Computed values

According to DFT-LDA, a sheet of ordered GeS0.5Se0.5 (space group P2_1/m, monoclinic) (number of layers: 1) has an E_vac − E_CBM of 3.67 eV.
At the DFT (PBE) level, the (11-20) surface of Cd5S3SeTe (space group R3m) (8.5 Å film) shows an E_vac − E_CBM of 3.87 eV.
At the revPBE level, the ZnCdPF(11-20) surface (space group P-6m2, hexagonal) (slab thickness = 4.0 Å) shows an E_vac − E_CBM of 3.59 eV.
At the DFT (PBEsol) level, the (110) surface of zinc-blende GaN (space group F-43m) (6.4 Å film) shows an E_vac − E_CBM of 4.20 eV. In the lab, GaN (P63mc) shows an electron affinity of 4 eV.
According to DFT (PBE), the Al2GaP3(010) surface (space group Imm2, orthorhombic) (slab thickness = 17.5 Å) has an E_vac − E_CBM of 4.33 eV.
At the DFT (PBEsol) level, the lithium aluminum disulfide(11-20) surface (space group P3m1, trigonal) (slab thickness = 7.5 Å) shows an E_vac − E_CBM of 3.50 eV.
At the r2SCAN meta-GGA level, the YKS2(11-20) surface (space group R-3m, rhombohedral) (slab thickness = 4.1 Å) shows an E_vac − E_CBM of 2.01 eV.
At the rSCAN level, a sheet of alpha-GeSe (space group Pnma) (3 layers) shows an E_vac − E_CBM of 3.68 eV. As measured, GeSe (Pnma) has an electron affinity of 4.27 eV (ionisation energy less the band gap).
According to RPBE, the (11-20) surface of A-type Y2O3 (space group P-3m1) (5.5 Å film) has an E_vac − E_CBM of 1.03 eV. When Y2O3 (Ia-3) is measured, the electron affinity is 1.84 eV.
According to LAK, the Li4NF(001) surface (space group I4_1/a, tetragonal) (slab thickness = 7.4 Å) has an E_vac − E_CBM of 1.67 eV.
At the PBE0@PBE level, a sheet of Ga3TeSe2 (space group Cm) (1 layer) shows an E_vac − E_CBM of 3.21 eV.
According to DFT-LDA, the In2CS(11-20) surface (space group R3m, rhombohedral) (slab thickness = 5.8 Å) has an E_vac − E_CBM of 4.67 eV.